Computed values

crystal, space group, case, functional, result, observed
CsCuZrS3, Cmcm, -, r2SCAN-L, formation energy from the elements -1.45 eV/atom, -
zinc chromite, Fd-3m, -, RPBE, NAC-corrected ω_max at Γ 627 cm-1, -
fluorite uranium(IV) oxide, -, -, GGA-PBE, formation energy from the elements -3.25 eV/atom, "formation enthalpy -1085 kJ/mol (uraninite, 298.15 K, combustion calorimetry)"
europium, Im-3m, -, vdW-DF-cx, longitudinal sound velocity 2.09 km s⁻¹; transverse sound speed cT 1.19 km s⁻¹; Debye temperature θD 108 K, Eu (phase not stated): Debye temperature 118 K (low-temperature limit (0 K))
cubic Y2O3, Ia-3, -, HSEsol, volume 14.5 Å3/atom, volume 14.81 Å³/atom (diffraction)
scheelite-type BaMoO4, I41/a, on the r2SCAN structure, evGW0, calculated band-gap energy 6.97 eV, "optical gap 4.47 eV (scheelite, powder, ball-milled 30 min at 850 rpm, crystallite size 27 nm, UV-Vis absorption)"
Ti2AlN MAX phase, -, -, r2SCANh, Debye temperature θD 778 K, "Debye temperature 692 K (211 MAX phase, calorimetric)"
M-type hexaferrite barium ferrite, -, -, PBE0, lattice parameter a 5.889 Å; unit-cell edge length c 23.161 Å, "a = 5.89, c = 23.19 Å (magnetoplumbite)"